Calculated properties

Ca4GdO(BO3)3 [Cm] was studied in rVV10, where its site-resolved spin magnetic moment of Gd equals 6.78 μB.
C-type Gd2O3 was studied in rVV10, where its site-resolved spin magnetic moment of Gd equals 6.79 μB.
orthorhombic GdPt [No. 62] was studied in optB88-vdW, where its site-resolved spin magnetic moment of Gd equals 6.95 μB.
Within vdW-DF-cx, orthorhombic GdNi [No. 63] is found to have a site-resolved spin magnetic moment of Gd of 6.97 μB and a site-resolved spin magnetic moment of Ni of 0.03 μB. Experiment gives it an ordered moment of 0.12 μB (for Ni, roughly, spin and orbital parts together, opposite to the Gd moments, at 25 K, by x-ray magnetic circular dichroism, on a polycrystal).